ScHf$_{3}$Co$_{4}$ (Pmmm, orthorhombic) was studied in r²SCAN, where its volume equals 15.8 Å^3/atom.
Within r2SCAN+U, CaVAs$_{2}$O$_{7}$ (P2$_{1}$/c, monoclinic) is found to have a volume of 13.9 Å^3/atom.
Within r²SCAN, Sc4Pd5Al (P4/mmm) is found to have a volume of 17.1 Å^3/atom.
Fr2PuO3 (Cmc21) was studied in r2SCAN+rVV10, where its volume equals 24.3 Å^3/atom.
Within r²SCAN, La$_{3}$RhPt$_{8}$ (R-3m, rhombohedral) is found to have a volume of 19.2 Å^3/atom.
Within r²SCAN, WMo$_{2}$PtN (P4/mmm, tetragonal) is found to have a volume of 13.6 Å^3/atom.
Within r²SCAN, Gd$_{5}$Pt$_{3}$ (P6$_{3}$/mcm, hexagonal) is found to have a volume of 24.9 Å^3/atom.
RbMnSb (P4/nmm, tetragonal) was studied in r2SCAN+rVV10, where its volume equals 31.0 Å^3/atom. When it is measured, the volume is 31.60 Å³/atom (diffraction).
LaRhGeF (P4/nmm, tetragonal) was studied in r²SCAN, where its volume equals 18.1 Å^3/atom.
Within r²SCAN, Ca2PdPtSn4 (Amm2) is found to have a volume of 23.2 Å^3/atom.
PbAs$_{2}$O$_{6}$ (P6$_{3}$/mcm, hexagonal) was studied in r²SCAN, where its volume equals 12.7 Å^3/atom.
Within r²SCAN, LaTi$_{2}$Ir$_{2}$ (I4/mmm, tetragonal) is found to have a volume of 20.0 Å^3/atom.